DFT results

With GGA-PBEsol, we obtain for CoNiBe₂ [Fm-3m] a ρ(300 K) of 3.7 μΩ·cm. With r2SCAN+rVV10, we obtain for Cs₃Mn₂GeCl₉ [Amm2] a net spin moment of 0.00 μB/atom. With r2SCAN+rVV10, we obtain for monoclinic As2Se3 [P21/c] a net spin moment of 0.00 μB/atom. Calculations on CaIn6Sn [Fm-3m] with r2SCAN meta-GGA yield an E_f of -0.16 eV atom⁻¹. With phonons alone in r2SCAN, at 300 K, we obtain for Th₂Pd [I4/mcm] an electron λ_mfp(300 K) of 3.2 nm. With r2SCAN with independent particles and HSE06's gap, at long wavelengths, we obtain for AgSiF₅ [I-4] (gap: HSE06, wavelength: 589, thickness: 500) an independent-particle refractive index in the long-wavelength limit of 1.45 and a long-wavelength birefringence in the independent-particle approximation of 0.020. With r2SCAN+rVV10, we obtain for HP-bismuth(III) oxide [P31c] an atomic volume of 15.5 Å^3/atom. When Bi2O3 (P-421c) is measured, the volume is 16.91 Å³/atom (diffraction). Calculations on Rb2NaAs [P63/mmc] with r2SCAN+rVV10 yield an atomic volume of 35.0 Å^3/atom. With r2SCAN, an upper bound, we obtain for K₃Ta₃V₂O₁₄ [P31m] a polar well depth of 47.6 meV/atom and a ferroelectric switching barrier of 47.6 meV/atom. Calculations on Ta2CS [P63/mmc] with r2SCAN meta-GGA yield an atomic volume of 13.7 Å^3/atom. Calculations on Li₃CaCu₂ [P6/mmm] with GGA-PBEsol yield a ρ_calc of 3.00 g/cc and a D(EF) of 0.41 per eV per atom. Calculations on Li₃CoAl₂ [P-3m1] with GGA-PBE yield a ρ_calc of 2.68 g/cc, an energy relative to the most stable decomposition products of 74 meV/atom, a cohesive energy of 2.99 eV atom⁻¹ and a D(EF) of 0.56 per eV per atom. With HSE06 hybrid DFT, we obtain for CuZnSn3P5 [P1] a computed smallest valence-to-conduction band separation at the same k-point of 1.06 eV and a computed band gap including spin-orbit coupling of 1.05 eV. Calculations on Ni₂Zn₃ [P4₁32] with r2SCAN meta-GGA yield an atomic volume of 12.3 Å^3/atom. Calculations on TlScTe₂ [R-3m] with r2SCAN+rVV10 yield an atomic volume of 31.2 Å^3/atom. Calculations on RbLiGeF₆ [F-43m] with r2SCAN meta-GGA yield a high-frequency relative permittivity of 1.98, a min. optical phonon freq. of 113 cm-1, a frequency of the highest optical mode at the Γ point (LO–TO splitting included) of 626 cm-1 and a reciprocal effective permittivity for polarons (1/ε∞ − 1/ε0) of 0.391.